DFT results

Compound & Space group & System & experiment & Theory & Remark & Result \\
\hline
GeSiO4 & F-43m & - & - & PBE & - & volume 19.2 Å³/atom \\
La1 Si1 Ti1 & I4₁md, No. 109 & - & - & PBE & - & calculated band gap 0.00 eV \\
α-quartz silica & P3₂21, No. 154 & - & - & BKS (force field) & - & energy relative to the C2/c structure 47.00 meV/atom \\
C4 Cr1 Ta1 Ti2 & Cmmm, No. 65 & -2% strain applied along the [001] axis & - & MACE-MPA-0 (machine-learned potential) & - & volume 9.8 Å³/atom \\
NaBiS₂ (sodium bismuth sulfide) & I4₁/amd, No. 141 & +3% isotropic strain within the (001) plane & NaBiS2 (alloy, Fm-3m): band gap = 1.4 eV (nanostructure, optical absorption) & r2SCAN & - & calculated band gap 1.07 eV \\
c-boron arsenide & - & - & refractive index = 3.02 (single crystal, at 778 nm, Brewster angle) & PBEsol & - & mean electronic relative permittivity 9.869; long-wavelength refractive index (mean over directions) 3.141; birefringence (extraordinary less ordinary index) 0.000 \\
rock salt barium oxide & Fm3̄m, No. 225 & - & band gap = 4.0 eV (rocksalt) & r2SCAN & - & calculated band gap 2.39 eV \\
Nb₄C₃Si MAX phase & - & -3% strain applied along the [0001] axis & - & r2SCAN & doubtful & density of states within about 0.4 eV of the Fermi level 0.333 states/eV per atom; energy relative to the unstrained cell 9.862 meV/atom \\
Ge1 Hf1 Si1 Sn1 Te8 & - & atomically thin sheet & - & PBE & - & formation energy -0.24 eV/atom \\
Ba3 Hf1 Nb2 O9 & P4/mmm, No. 123 & - & - & r2SCAN & - & density 7.279 g/cm³; mean distance to the nearest neighbour 2.224 Å; lattice constant a 4.115 Å; lattice constant c 12.40 Å; mean distance from the Nb site to its 4 nearest neighbours 2.051 Å \\
InGaZnO₄ (IGZO) & R3m, No. 160 & - & - & LDA & - & volume 11.5 Å³/atom \\
Ag3 Au1 Ga1 In3 & Amm2, No. 38 & -1% isotropic strain within the (010) plane & - & PBE & - & volume 20.4 Å³/atom \\
h-boron nitride & P6₃/mmc, No. 194 & - & formation enthalpy = -254.4 kJ/mol, or -1.318 eV/atom (hexagonal, 298 K) & rev-vdW-DF2 & - & formation energy -1.35 eV/atom \\
SnSeTe & P3m1 & - & - & PBE+D3(BJ) & - & volume 27.1 Å³/atom \\
O5 Sb1 Ta1 & Pm, No. 6 & - & - & PBE & - & hole mass (harmonic mean over directions) 2.100 m_e \\
Au1 In3 Sn1 & Cm, No. 8 & -3% strain applied along the [010] axis & - & PBE & - & longest distance from In to its first shell of neighbours 3.216 Å; mean transverse strain 1.298 % \\
Ni1 P1 Sc1 & F4̄3m, No. 216 & - & - & MACE-MPA-0 (machine-learned potential) & - & shear modulus (Hill average) 67.73 GPa; Young's modulus (Hill average) 174.7 GPa; elastic constant C11 214.8 GPa; elastic constant C12 100.5 GPa; elastic constant C44 75.86 GPa; Poisson's ratio (Hill average) 0.290 \\
Ba1 Cu2 O2 & I4₁/amd, No. 141 & - & volume = 16.48 Å³/atom (diffraction) & LDA+U & - & volume 15.6 Å³/atom \\
Mo1 Re1 Te8 W2 & Pm, No. 6 & - & - & LDA & - & formation energy -0.04 eV/atom \\
Co1 Nb1 Ru1 & Imma, No. 74 & -2% isotropic strain within the (100) plane & - & PET-OMat-S (machine-learned potential) & - & volume 13.9 Å³/atom \\
S1 Se5 Sn3 & - & atomically thin sheet, +1% equibiaxial in-plane strain & - & LAK & doubtful & electron affinity 5.21 eV \\
Co1 Mo3 & Immm, No. 71 & - & - & PBEsol & not the ground state & calculated band gap 0.00 eV \\
cubic barium ruthenate & - & - & a = 4.006 Å (powder X-ray diffraction) & PBEsol & - & lattice constant a 3.971 Å; density 7.594 g/cm³; mean distance to the nearest neighbour 2.150 Å; shortest distance from Ba to its first shell of neighbours 2.808 Å; longest distance from Ba to its first shell of neighbours 2.808 Å \\
WMoS4 & Pmma & at 1 GPa & WMoS4 (alloy, P63/mmc) at ambient pressure: smallest direct gap = 1.85 eV (photoluminescence) & PBE+D3(BJ) & - & calculated smallest direct gap 1.395 eV \\